DFT results

[r2SCAN] WB4 [P6_3/mmc]: unit-cell parameter a = 2.952 Å, unit-cell edge length c = 10.96 Å, density = 9.117 g/cm3, nearest-neighbor distance averaged over all atoms = 1.824 Å
[r2SCAN] TiAl [Pmma]: unit-cell parameter a = 4.610 Å, b = 2.855 Å, unit-cell edge length c = 4.869 Å, density = 3.879 g/cm3, nearest-neighbor distance averaged over all atoms = 2.797 Å [lab value: b = 2.8, c = 4.9 Å (selected-area electron diffraction, on the paper's own axes); TiAl (P4/mmm): density 3.9 g/cm³]
[r2SCAN+rVV10] SrTlSCl [R3m]: unit-cell parameter a = 4.251 Å, unit-cell edge length c = 23.21 Å, density = 4.931 g/cm3, nearest-neighbor distance averaged over all atoms = 2.958 Å, average bond length from Sr to its 6 closest atoms = 2.935 Å
[PBEsol] Pd3Al [P4/mbm]: unit-cell parameter a = 5.326 Å, unit-cell edge length c = 4.036 Å, density = 10.04 g/cm3, nearest-neighbor distance averaged over all atoms = 2.546 Å
[r2SCAN] Be2Cd3STe4 [Imm2], pressure: 8 GPa: unit-cell parameter a = 4.033 Å, b = 20.45 Å, unit-cell edge length c = 5.874 Å, density = 6.155 g/cm3, nearest-neighbor distance averaged over all atoms = 2.350 Å, minimum distance from Cd to its nearest neighbors = 2.499 Å
[r2SCAN] CaZrIr2 [P4/mmm]: unit-cell parameter a = 3.240 Å, unit-cell edge length c = 7.168 Å, density = 11.38 g/cm3, nearest-neighbor distance averaged over all atoms = 2.844 Å, minimum distance from Ca to its nearest neighbors = 3.055 Å, largest Ca–ligand distance in the first coordination shell = 3.584 Å
[HSE06] KZnSb [P-6m2]: unit-cell parameter a = 4.537 Å, density = 3.888 g/cm3, nearest-neighbor distance averaged over all atoms = 3.003 Å
[r2SCAN] SrNiTeO6 [P312], +3.6% biaxial strain in the (0001) plane: unit-cell parameter a = 5.193 Å, unit-cell edge length c = 5.280 Å, density = 4.982 g/cm3, nearest-neighbor distance averaged over all atoms = 1.984 Å, minimum distance from Sr to its nearest neighbors = 2.544 Å, largest Sr–ligand distance in the first coordination shell = 2.544 Å
[r2SCAN] B-Ta2O5, biaxial ε∥ = -1.5%, (001) plane: unit-cell parameter a = 12.63 Å, b = 4.794 Å, unit-cell edge length c = 5.599 Å, density = 8.915 g/cm3, nearest-neighbor distance averaged over all atoms = 1.883 Å, minimum distance from O to its nearest neighbors = 1.833 Å [lab value: Ta2O5 (C2/c): a = 12.785, b = 4.854, c = 5.528 Å (X-ray powder diffraction, on the paper's own axes); unstrained Ta2O5 (phase not stated): density 8.2 g/cm³ (given as specific gravity)]
[r2SCAN] InGaN2 [R3m], pressure: 8 GPa: unit-cell parameter a = 3.305 Å, unit-cell edge length c = 16.38 Å, density = 6.833 g/cm3, nearest-neighbor distance averaged over all atoms = 1.968 Å, minimum distance from In to its nearest neighbors = 2.083 Å, largest In–ligand distance in the first coordination shell = 2.140 Å
[r2SCAN] CsRbZn2As2 [P-3m1]: unit-cell parameter a = 4.241 Å, unit-cell edge length c = 11.38 Å, density = 4.672 g/cm3, nearest-neighbor distance averaged over all atoms = 2.884 Å
[r2SCAN] BaScAgS2Se [Cmcm]: unit-cell parameter a = 4.048 Å, b = 13.87 Å, unit-cell edge length c = 10.27 Å, density = 4.991 g/cm3, nearest-neighbor distance averaged over all atoms = 2.642 Å, minimum distance from Se to its nearest neighbors = 2.588 Å
[PBEsol] cinnabar CdTe: unit-cell parameter a = 4.523 Å, unit-cell edge length c = 10.26 Å, density = 6.576 g/cm3, nearest-neighbor distance averaged over all atoms = 2.833 Å, minimum distance from Cd to its nearest neighbors = 2.833 Å, largest Cd–ligand distance in the first coordination shell = 2.838 Å [lab value: CdTe (zincblende, F-43m): density 5.87 g/cm³]
[r2SCAN] chalcopyrite MgGeP2: unit-cell parameter a = 5.757 Å, unit-cell edge length c = 10.62 Å, density = 2.999 g/cm3, nearest-neighbor distance averaged over all atoms = 2.383 Å [lab value: MgGeP2 (sphalerite, F-43m): density 2.92 g/cm³ (298 K, X-ray)]
[r2SCAN] GaAlNP [P3m1], uniaxially strained by +3% along [0001]: unit-cell parameter a = 3.490 Å, unit-cell edge length c = 5.973 Å, density = 3.734 g/cm3, nearest-neighbor distance averaged over all atoms = 2.049 Å, minimum distance from P to its nearest neighbors = 2.274 Å, largest P–ligand distance in the first coordination shell = 2.388 Å
[r2SCAN] ZrTi3Si4 [Pm]: unit-cell parameter a = 5.083 Å, b = 3.676 Å, unit-cell edge length c = 6.648 Å, density = 4.642 g/cm3, nearest-neighbor distance averaged over all atoms = 2.506 Å, ∠(a, c) of the conventional cell = 90.65 deg
[r2SCAN] NiPt [R-3m], biaxial ε∥ = +2.25%, (10-10) plane: unit-cell parameter a = 2.681 Å, unit-cell edge length c = 13.00 Å, density = 15.33 g/cm3, nearest-neighbor distance averaged over all atoms = 2.671 Å, minimum distance from Ni to its nearest neighbors = 2.671 Å, largest Ni–ligand distance in the first coordination shell = 2.760 Å
[PBEsol] CaRuO4F [C2/m]: unit-cell parameter a = 9.465 Å, b = 7.510 Å, unit-cell edge length c = 7.012 Å, density = 3.128 g/cm3, nearest-neighbor distance averaged over all atoms = 1.843 Å, ∠(a, c) of the conventional cell = 107.3 deg
[PBEsol] wurtzite MgTe [P6_3mc]: unit-cell parameter a = 4.562 Å, unit-cell edge length c = 7.414 Å, density = 3.774 g/cm3, nearest-neighbor distance averaged over all atoms = 2.788 Å, average bond length from Mg to its 4 closest atoms = 2.789 Å [lab value: a = 4.54, c = 7.39 Å (wurtzite, 298 K), density 3.85 g/cm³ (wurtzite)]
[HSE06] NbVO5 [P4/nmm], at 3 GPa: unit-cell parameter a = 6.704 Å, unit-cell edge length c = 4.044 Å, density = 4.091 g/cm3, nearest-neighbor distance averaged over all atoms = 1.706 Å, minimum distance from Nb to its nearest neighbors = 1.752 Å, largest Nb–ligand distance in the first coordination shell = 1.978 Å
[r2SCAN] BaSrMgB2S6 [Cm], biaxial ε∥ = +1%, (100) plane: unit-cell parameter a = 11.28 Å, b = 6.468 Å, unit-cell edge length c = 7.654 Å, density = 3.147 g/cm3, nearest-neighbor distance averaged over all atoms = 2.124 Å, minimum distance from B to its nearest neighbors = 1.799 Å
[HSE06] ZnTlAlSe3Te [P1], -0.5% biaxial strain in the (001) plane: unit-cell parameter a = 5.688 Å, b = 5.713 Å, unit-cell edge length c = 7.123 Å, density = 5.625 g/cm3, nearest-neighbor distance averaged over all atoms = 2.490 Å, minimum distance from Se to its nearest neighbors = 2.405 Å
[r2SCAN] ZrO2 [P42/nmc]: unit-cell parameter a = 3.601 Å, unit-cell edge length c = 5.228 Å, density = 6.036 g/cm3, nearest-neighbor distance averaged over all atoms = 2.074 Å, minimum distance from Zr to its nearest neighbors = 2.074 Å, largest Zr–ligand distance in the first coordination shell = 2.074 Å [lab value: a = 3.599, c = 5.159 Å (powder X-ray diffraction), density 6.078 g/cm³ (tetragonal, powder, X-ray density, XRD)]
[r2SCAN] In8PAs7 [R3m]: unit-cell parameter a = 4.302 Å, unit-cell edge length c = 84.28 Å, density = 5.436 g/cm3, nearest-neighbor distance averaged over all atoms = 2.627 Å
[PBEsol] Au2TeS [Cmc2_1]: unit-cell parameter a = 3.865 Å, unit-cell edge length c = 8.062 Å, density = 9.698 g/cm3, nearest-neighbor distance averaged over all atoms = 2.506 Å, average bond length from S to its 4 closest atoms = 2.559 Å
[r2SCAN+D3(BJ)] TiSn3Se8 [P2/m], uniaxially strained by +3.6% along [100]: unit-cell parameter a = 6.823 Å, b = 3.738 Å, unit-cell edge length c = 12.03 Å, density = 5.607 g/cm3, nearest-neighbor distance averaged over all atoms = 2.658 Å, minimum distance from Se to its nearest neighbors = 2.586 Å
[r2SCAN] ScPd2Cu [P4/mmm]: unit-cell parameter a = 4.021 Å, unit-cell edge length c = 3.697 Å, density = 8.926 g/cm3, nearest-neighbor distance averaged over all atoms = 2.731 Å
[r2SCAN] orthorhombic Cu2GeSe3 [Imm2], +1% biaxial strain in the (010) plane: unit-cell parameter a = 4.027 Å, b = 11.64 Å, unit-cell edge length c = 5.593 Å, density = 5.531 g/cm3, nearest-neighbor distance averaged over all atoms = 2.395 Å, minimum distance from Se to its nearest neighbors = 2.380 Å [lab value: Cu2GeSe3 (Imm2): a = 5.589, c = 5.485 Å (298 K, on the paper's own axes); unstrained Cu2GeSe3 (Imm2): density 5.57 g/cm³]
[r2SCAN] Nb9Fe2Ru [C2/m]: unit-cell parameter a = 9.036 Å, b = 6.374 Å, unit-cell edge length c = 7.122 Å, density = 8.950 g/cm3, nearest-neighbor distance averaged over all atoms = 2.743 Å, ∠(a, c) of the conventional cell = 108.4 deg
[r2SCAN] BaAcO2I [I4mm]: unit-cell parameter a = 4.360 Å, unit-cell edge length c = 14.43 Å, density = 6.334 g/cm3, nearest-neighbor distance averaged over all atoms = 2.744 Å, average bond length from I to its 22 closest atoms = 4.185 Å
[r2SCAN] Zn3S2Te [I-4m2]: unit-cell parameter a = 4.001 Å, unit-cell edge length c = 16.74 Å, density = 4.808 g/cm3, nearest-neighbor distance averaged over all atoms = 2.406 Å
[r2SCAN+rVV10] HfZr4Se10 [P-3m1], uniaxially strained by +3% along [11-20]: unit-cell parameter a = 3.793 Å, unit-cell edge length c = 30.75 Å, density = 5.678 g/cm3, nearest-neighbor distance averaged over all atoms = 2.679 Å, minimum distance from Se to its nearest neighbors = 2.667 Å, largest Se–ligand distance in the first coordination shell = 2.709 Å